Calculated properties

compound	space group	case	functional	remark	result	experimental value
villiaumite (sodium fluoride)	-	-	PBE	-	computed Eg 6.1 eV	band gap = 11.5 eV (approximate value)
rhombohedral Al2S3 (aluminum sulfide)	R-3c	+3% isotropic strain within the (0001) plane	PBE	without LO-TO splitting	maximum zone-center phonon frequency (no LO-TO splitting) 374 cm⁻¹	-
monoclinic Fe5Co2MnPtNi	Pm	-	r²SCAN	-	DOS within ~0.2 eV of EF 0.564 states/eV per atom; spin polarization near EF -51.99 %; largest local spin magnetic moment μ_spin 3.034 μ_B	-
trigonal GeTi3O8	P312	-3% [0001] uniaxial strain	GFN1-xTB (tight binding)	-	electron band mass 2.27 m_0	-
pentlandite nonacobalt octasulfide	-	-	PBEsol	-	mean atomic volume 13 Å³ per atom	volume = 14.39 Å³/atom (diffraction)
monoclinic GeSiN2O	Cm	+3% [010] uniaxial strain	PBE	doubtful	energy relative to the unstrained structure 7.264 meV per atom	-
orthorhombic NaCuH2S2	Pccm	+0.5% isotropic strain within the (010) plane	PBE+D3	-	computed minimum direct band gap 1.677 eV	-
Rb2VF7	Pmmn	-	PBE+U	-	mean atomic volume 18 Å³ per atom	-
zinc-blende SiGe	-	-	PBEsol	-	energy relative to the C2/m phase 7.00 meV per atom	-
orthorhombic PdPtSi2	Pmn21	-	MACE-MPA-0 (machine-learned potential)	-	mean atomic volume 15 Å³ per atom	-
rhombohedral ScTe2Sb3Se	R3m	ε_biax = -3% in the (10-10) plane, all other strains zero	PBE	-	⟨dNN⟩ 2.897 Å; smallest first-neighbour distance of antimony 2.818 Å; d_max from Sb to its first coordination shell 3.242 Å	-
orthorhombic Mg3PAs	Pmm2	+1% isotropic strain within the (001) plane	PBEsol	-	unit cell dimension a 4.274 Å; b-axis length 4.377 Å; lattice constant c 6.164 Å; mass density 2.575 g/cm³; ⟨dNN⟩ 2.619 Å; smallest first-neighbour distance of phosphorus 2.594 Å	-
zinc-blende GaN	F-43m	+3% biaxial strain in the (110) plane, other dimensions held	rev-vdW-DF2	-	computed Eg 0.9 eV	unstrained GaN (cubic, F-43m): band gap = 3.3 eV
InGa3Te4	P3m1	-	rev-vdW-DF2	-	mean atomic volume 32 Å³ per atom	-
monoclinic CdSnO3 (cadmium metastannate)	C2/m	-1% isotropic strain within the (010) plane	PBEsol	-	computed Eg 0.5 eV	unstrained CdSnO3 (Pnma): band gap = 3.0 eV (powder)
monoclinic MnCu2F6	P21/c	-	PBE+U	-	net magnetization 0.3 μ_B/atom	-